Simulation summary

Task: estimate the GGA-PBEsol result for CsTlK2I4 [P2/m, No. 10].
Answer: mean electron mass 0.53 m_e

Q: What does HSE06+D3(BJ) give for ordered AlI0.5Br0.5 [C2/m, No. 12] (with the lattice vectors of Ga2IBr)?
A: The calculated band gap is 0.97 eV.

Task: estimate the r²SCAN result for Nb4N4S3O [P1, No. 1].
Answer: density 5.441 g/cm³, mean distance to the nearest neighbour 2.129 Å, lattice constant a 5.220 Å, lattice constant b 5.395 Å, lattice constant c 6.001 Å and mean distance from O to its 3 nearest neighbours 2.147 Å

Task: estimate the GGA-PBEsol result for TiNb3C2N2 [I4/mmm, No. 139].
Answer: density of states within about 0.2 eV of the Fermi level 0.394 states/eV per atom, shear modulus (Hill average) 198.2 GPa, Young's modulus (Hill average) 492.6 GPa, elastic constant C11 697.2 GPa, elastic constant C12 132.3 GPa and elastic constant C13 128.9 GPa

Q: What does GGA-PBEsol give for CsNaIn2Br4 [P2/m, No. 10]?
A: The hole mass (harmonic mean over directions) is 0.884 m_e, the shear modulus (Hill average) is 6.23 GPa, the Young's modulus (Hill average) is 16.71 GPa, the Poisson's ratio (Hill average) is 0.342 and the longitudinal speed of sound in a polycrystal is 2.521 km/s.

When PdSe2 (distorted pyrite-type orthorhombic, Pbca) is measured, the density is 6.77 g/cm³.
Q: What does r²SCAN give for 1T-palladium diselenide [P-3m1, No. 164]?
A: The lattice constant a is 3.762 Å, the lattice constant c is 5.020 Å, the density is 7.133 g/cm³, the mean distance to the nearest neighbour is 2.527 Å and the mean distance from Se to its 3 nearest neighbours is 2.527 Å.

Q: What does r²SCAN give for AlIn3N2PAs [Cm]?
A: The density of states within about 0.4 eV of the Fermi level is 0.095 states/eV per atom, the highest zone-centre vibration of the computed cell is 677.4 cm⁻¹ and the energy of mixing from In4N2PAs and Al4N2PAs in the Cm structure is -44.60 meV/atom.

Task: estimate the HSE result for Ga2NP [P3m1, No. 156] ((10-10) biaxial strain, ε = +2.4%) (remark: doubtful: the average over energy may be far from the value at the Fermi level itself, and can even change the other way).
Answer: density of states within about 0.2 eV of the Fermi level 0.051 states/eV per atom

Task: estimate the HSE result for Nb2CuGe [P4/mmm, No. 123].
Answer: elastic constant C13 148.8 GPa, elastic constant C33 231.6 GPa, elastic constant C44 116.1 GPa and Poisson's ratio (Hill average) 0.341

Task: estimate the HSE12+SOC result for Mo5NbRh2 [P-4m2, No. 115] (with the lattice vectors of Ta5NbRh2).
Answer: density of states within about 0.2 eV of the Fermi level 0.832 states/eV per atom

Task: estimate the CAM-B3LYP result for Cs2CdZnF6 [Fm-3m, No. 225].
Answer: bulk modulus 70 GPa

Q: What does r2SCAN+D3(BJ)+SOC give for Ga2AlTe3 [C2/m, No. 12] (uniaxial ε_[010] = +2.4%, ε⊥ = 0)?
A: The calculated smallest direct gap is 1.430 eV.

Q: What does PET-OMat-S (machine-learned potential) give for fluorite-type gold dialuminide ((111) biaxial strain, ε = -1%)?
A: The lowest optical phonon at the zone centre (negative if imaginary) is 210.4 cm⁻¹.

Q: What does PET-OMat-S (machine-learned potential) give for Ca3In6BiSb2 [C2/m, No. 12]?
A: The volume is 28.1 Å³/atom.

Task: estimate the PET-OMAD-S (machine-learned potential) result for ordered Sr0.25Ca0.75Hg2 [Cm, No. 8].
Answer: bulk modulus 43 GPa

Q: What does r2SCAN+SOC give for Ca2AgGa [P4/mmm]?
A: The volume is 24.6 Å³/atom.

Q: What does BEEF-vdW give for Zr2S2SeTe [P3m1]?
A: The volume is 27.5 Å³/atom.

Q: What does r2SCAN+SOC give for RhCu2Ga [P4/mmm, No. 123] (uniaxially strained by +1% along [110])?
A: The density of states within about 0.2 eV of the Fermi level is 0.218 states/eV per atom, the mean Fermi velocity is 6.865 10⁵ m/s, the energy relative to the unstrained cell is 0.926 meV/atom and the uniaxial stress, positive in tension is 2.444 GPa.

Task: estimate the PET-OMAD-S (machine-learned potential) result for dititanium carbide [P-3m1, No. 164].
Answer: energy relative to the Fd-3m structure 6.02 meV/atom

Task: estimate the GGA-PBEsol result for CuHg2GaSe4 [I-4, No. 82].
Answer: bulk modulus 60 GPa

Q: What does evGW0@PBEsol give for ordered Al2Se1.5S1.5 [Cm, No. 8] (uniaxially strained by +0.5% along [001])?
A: The calculated band gap is 2.51 eV.

Task: estimate the DFT-LDA result for Cd2Zn3S2Se3 [Imm2] (-1.5% uniaxial strain along [010]).
Answer: energy relative to the unstrained cell 1.156 meV/atom and uniaxial stress, positive in tension -1.094 GPa

Task: estimate the HLE17 result for Cr2AlB [P63/mmc] (-0.8% uniaxial strain along [11-20]).
Answer: density of states within about 0.2 eV of the Fermi level 0.886 states/eV per atom

Experimentally, Sc2Co (I4/mcm) has a volume of 19.04 Å³/atom (diffraction).
Q: What does PET-OMat-S (machine-learned potential) give for Sc2Co [I4/mcm]?
A: The volume is 18.7 Å³/atom.